Simulation summary

r2SCAN predicts that Zr<sub>2</sub>V<sub>3</sub>Al (space group P6<sub>3</sub>/mmc) has a cell volume per atom of 17.5 Å^3/atom.
r2SCAN predicts that CrSeCl (space group Pmmn) has a cell volume per atom of 22.6 Å^3/atom.
r2SCAN+rVV10 gives NaTaCl6 (space group P312) a cell volume per atom of 27.0 Å^3/atom. Experimentally, NaTaCl6 (P21/c) has a volume of 26.33 Å³/atom (diffraction).
r2SCAN+rVV10 predicts that K<sub>2</sub>La<sub>2</sub>ZnS<sub>5</sub> (space group P3m1) has a cell volume per atom of 26.9 Å^3/atom.
PBE gives HfGa<sub>3</sub> (space group I4/mmm) a cell volume per atom of 17.3 Å^3/atom.
r2SCAN predicts that CuMo3Se3 (space group P63/m) has a cell volume per atom of 21.6 Å^3/atom.
r2SCAN+rVV10 gives Ba<sub>6</sub>PbSn<sub>2</sub> (space group P-62m) a cell volume per atom of 43.7 Å^3/atom.
optB86b-vdW predicts that MoSeS (space group P3m1) has a cell volume per atom of 19.2 Å^3/atom.